According to HSE06, ordered Rb0.5K1.5PtC2 (#164) has a theoretical smallest valence-to-conduction band separation at the same k-point of 1.70 eV.

According to HSE06, B3 beryllium sulfide has a theoretical smallest valence-to-conduction band separation at the same k-point of 6.79 eV.

At the r²SCAN level, delafossite YCuO2 (#166) shows a theoretical smallest valence-to-conduction band separation at the same k-point of 2.95 eV.

According to r2SCAN+U, AuCrF6 (gold chromium fluoride) (#2) has a theoretical smallest valence-to-conduction band separation at the same k-point of 0.51 eV.

At the r²SCAN level, Cr2TeSeI (#62) shows a theoretical smallest valence-to-conduction band separation at the same k-point of 0.36 eV.

According to r2SCAN+rVV10, manganese(IV) oxyhydroxide (#8) has a theoretical smallest valence-to-conduction band separation at the same k-point of 2.51 eV.

At the HSE06 level, Ra3Cd2O3S2 (#160) shows a theoretical smallest valence-to-conduction band separation at the same k-point of 2.86 eV.

At the r²SCAN level, NaMnCr3S6 (sodium manganese chromium sulfide) (#5) shows a theoretical smallest valence-to-conduction band separation at the same k-point of 1.20 eV.

At the HSE06 level, CsCu3Te2 (P-3m1) shows a theoretical smallest valence-to-conduction band separation at the same k-point of 2.03 eV.

According to r2SCANh, BaAlSiH (Pmn21) has a theoretical smallest valence-to-conduction band separation at the same k-point of 1.59 eV, a mass density of 3.80 g/cc and an energy relative to competing phases of 14 meV atom⁻¹.

At the r²SCAN level, Cs2MgFe(CN)6 (Fm-3m) shows a theoretical smallest valence-to-conduction band separation at the same k-point of 4.78 eV.

Experimentally, CdGeP2 (I-42d) has a band gap of 1.8 eV and a density of 4.48 g/cm³ (chalcopyrite). According to HSE06, chalcopyrite CdGeP2 (I-42d) has a theoretical smallest valence-to-conduction band separation at the same k-point of 1.67 eV, a mass density of 4.56 g/cc and an energy relative to competing phases of -14 meV atom⁻¹.

According to r²SCAN, Th3PaO8 (thorium protactinium oxide) (#65) has a theoretical smallest valence-to-conduction band separation at the same k-point of 0.61 eV.

At the PBE level, NaCrSe2 (R-3m) shows a theoretical smallest valence-to-conduction band separation at the same k-point of 0.95 eV.

At the HSE06 level, Rb2NaLiTe2 (P4/nmm) shows a theoretical smallest valence-to-conduction band separation at the same k-point of 2.92 eV.

According to HSE06, RhTeI (#156) has a theoretical smallest valence-to-conduction band separation at the same k-point of 1.54 eV.

According to HSE06, CaBe4O5 (calcium beryllium oxide) (#36) has a theoretical smallest valence-to-conduction band separation at the same k-point of 7.12 eV.

At the r²SCAN level, 9R-barium ruthenate shows a theoretical smallest valence-to-conduction band separation at the same k-point of 0.46 eV.

Experiment gives CaSiN2 (orthorhombic, Pbca) an optical gap of 4.16 eV (approximate value, diffuse reflection spectrum). At the r2SCANh level, calcium silicon nitride (#122) shows a theoretical smallest valence-to-conduction band separation at the same k-point of 5.48 eV, a mass density of 3.35 g/cc and an energy relative to competing phases of -51 meV atom⁻¹.

At the HSE06 level, BaSrRhH5 (barium strontium rhodium hydride) (#129) shows a theoretical smallest valence-to-conduction band separation at the same k-point of 0.90 eV.

According to r²SCAN, KCuSe4 (potassium copper selenide) (#19) has a theoretical smallest valence-to-conduction band separation at the same k-point of 1.15 eV.

According to r2SCAN+U, CrTi2O5 (chromium titanium oxide) (#10) has a theoretical smallest valence-to-conduction band separation at the same k-point of 0.87 eV.

At the HSE06 level, Na2PbI4 (sodium lead iodide) (#12) shows a theoretical smallest valence-to-conduction band separation at the same k-point of 3.59 eV.

According to r2SCAN+U, CaMnO2Cl (C2/m) has a theoretical smallest valence-to-conduction band separation at the same k-point of 1.61 eV.

According to r2SCAN+rVV10, CsC8P (#11) has a theoretical smallest valence-to-conduction band separation at the same k-point of 0.56 eV.

At the HSE06 level, Ba5Lu2Hf5O18 (barium lutetium hafnium oxide) (#4) shows a theoretical smallest valence-to-conduction band separation at the same k-point of 5.06 eV, a mass density of 8.56 g/cc and an energy relative to competing phases of 43 meV atom⁻¹.

When CdSiAs2 (I-42d) is measured, the band gap is 1.55 eV. At the HSE06 level, cadmium silicon arsenide (#33) shows a theoretical smallest valence-to-conduction band separation at the same k-point of 1.64 eV.

Experiment gives InSb (sphalerite, F-43m) a band gap of 0.17 eV (300 K, direct). According to HSE06, wurtzite indium antimonide has a theoretical smallest valence-to-conduction band separation at the same k-point of 0.37 eV.

At the HSE06 level, LuHBr2 (#194) shows a theoretical smallest valence-to-conduction band separation at the same k-point of 4.71 eV.

At the HSE06 level, TlThF5 (thallium thorium fluoride) (#11) shows a theoretical smallest valence-to-conduction band separation at the same k-point of 5.75 eV.

In the lab, LiTaO3 (R3c) shows a smallest direct gap of 4.9 eV (298 K). At the HSE06 level, LiTaO3 (Pnma) shows a theoretical smallest valence-to-conduction band separation at the same k-point of 4.27 eV.

At the HSE06 level, NaCdSb (sodium cadmium antimonide) (#62) shows a theoretical smallest valence-to-conduction band separation at the same k-point of 0.63 eV.